Simulation summary

We ran r2SCAN on chalcopyrite CdSiAs2 (space group I-42d, tetragonal) and found that its theoretical widest gap in the density of states around EF is 1.073 eV and its theoretical energy gap between occupied and unoccupied states is 1.073 eV. As measured, it has a band gap of 1.55 eV.
We ran r2SCAN-L on PdMoWV (space group I4mm, tetragonal) and found that its theoretical band gap Eg is 0.00 eV.
When a (110) slab of Pt5Co4Fe (space group Pmmm, orthorhombic) (8.6 Å film) is calculated with PBEsol, the E_vac − EF is 5.31 eV.
We ran r2SCAN on bromine incorporated on the tellurium sublattice in Ca2TeCl2 (space group P-3m1, trigonal) (1 in 6) and found that its ΔE_sub is 0.95 eV.
We ran PBEsol on Ni2Cu4SiGeO10 (space group Cm, monoclinic) and found that its near-Fermi-level density of states (DOS, window half-width ≈ 0.4 eV) is 0.317 states/eV per atom, its spin polarization around the Fermi energy is -10.84 % and its largest single-site spin moment (m_max) is 1.537 Bohr magnetons.
When the (110) surface of HfZr2CN2 (space group I4/mmm) (4.6 Å film) is calculated with r2SCAN+D3(BJ), the surface energy σ is 2.09 J/m2.
When neutral nitrogen at an interstitial site in Co3MoSi4 (space group R3, rhombohedral) (32-atom cell) is calculated with r2SCAN, the largest displacement of a host atom is 0.434 Å.
When a (100) slab of SrBa2Ge6 (space group Immm, orthorhombic) (7.0 Å film) is calculated with PBEsol, the near-Fermi-level density of states (DOS, window half-width ≈ 0.2 eV) is 0.362 states/eV per atom.
When a neutral S-on-Se antisite in Cs2PtSSe (space group Imm2) (35-atom cell, from the pure elements) is calculated with HSE06 (remark: doubtful: it includes the strain energy of another functional's geometry), the formation energy E_f is 0.00 eV.
When a (100) slab of ordered In0.6Al0.4Sb (space group I-4m2, tetragonal) (4.5 Å film) is calculated with PBEsol, the VBM depth below vacuum is 4.86 eV.
When a neutral Sn vacancy (next to 2 S and 4 Se) in Sn2SSe3 (space group Pmn21) (24-atom cell, from the pure elements) is calculated with rev-vdW-DF2, the formation energy E_f is 2.54 eV.
We ran r2SCAN on Ga substituting for Al (5-fold site) in La2Zn5Al3 (space group C222) (1 in 9) and found that its near-Fermi-level density of states (DOS, window half-width ≈ 0.4 eV) is 0.398 states/eV per atom.